DFT results

| Crystal | Symmetry | Case | Theory | Remark | Result | experiment |
|---|---|---|---|---|---|---|
| fluorite-type americium(IV) oxide | - | +2.25% biaxial strain in the (001) plane, other dimensions held | GGA-PBEsol | doubtful | average DOS within approximately ±0.2 eV of the Fermi level 1.004 states/eV per atom; avg. Fermi velocity v_F 1.815 10⁵ m/s; spin polarization near E_F 100 % | - |
| H2Ca2O3 | P-3m1 | +1.6% uniaxial strain along [11-20], other dimensions held | GLLB-SC | doubtful | harmonic mean of the directional hole effective masses 2.140 m_e | - |
| SbGaSeTe2 | R3m | at 2 GPa | r²SCAN+rVV10 | - | average DOS within approximately ±0.2 eV of the Fermi level 0.135 states/eV per atom | - |
| Si7C6Ge | R3m | - | LDA | doubtful: it includes the strain energy of another functional's geometry | formation enthalpy -0.09 eV atom⁻¹ | - |
| Sn2CoCu3Ag2 | Pm | - | MS1 | - | average DOS within approximately ±0.2 eV of the Fermi level 0.473 states/eV per atom | - |
| C4H6N4O3S2 | P-1 | at 3 GPa | HSE06+D3 | doubtful | harmonic mean of the directional hole effective masses 5.270 m_e | - |
| BiGaSe2Te | P3m1 | - | LDA | - | average DOS within approximately ±0.2 eV of the Fermi level 0.109 states/eV per atom | - |
| NbTa3Zr2N2 | P4mm | -0.8% biaxial strain in the (001) plane | PBEsol+DMFT | - | maximum dynamically screened moment of a d shell in the paramagnetic state 0.086 μ_B; maximum instantaneous local moment of a d shell 1.717 μ_B; effective mass enhancement 1.015 | - |
| C16H24Cl2N2O4 | P-1 | - | r²SCAN+D3(BJ)-ATM | - | average volume per atom 8.6 A^3/atom | volume 8.71 Å³/atom (100 K, diffraction) |
| TeI4 | I41/amd | +2.4% biaxial strain in the (001) plane | HSE06+D3 | - | energy difference ΔE with respect to the unstrained lattice 0.849 meV/atom; mean in-plane normal stress in the tension-positive convention 0.147 GPa | - |
| Ti2GeSiO8 | I-4 | - | MACE-MPA-0 (machine-learned potential) | - | formation enthalpy -2.62 eV atom⁻¹ | - |
| Ni8Fe2Mn | C2/m | - | TM | - | calculated energy gap 0.00 eV | - |